crystal; symmetry; theory; volume [Å³/atom]; measured
O8P2SrTi; C2/c; r2SCAN; 13; volume 12.90 Å³/atom (293 K, diffraction)
Cu3Ga8Ni2; Cmmm; r2SCAN; 14; -
La2Al3Si; P6/mmm; r2SCAN; 24; -
Mo2TaTi2; R-3m; r2SCAN; 16; -
Ag8Cd15Al8SnS32; I-4; HSEsol; 23; -
Hf7O16Sr2; R-3; r2SCAN+rVV10; 12; -
O9Sr2V5; P4/mmm; PBEsol; 11; -
Lu2TiO5; Cmcm; r2SCAN; 14; -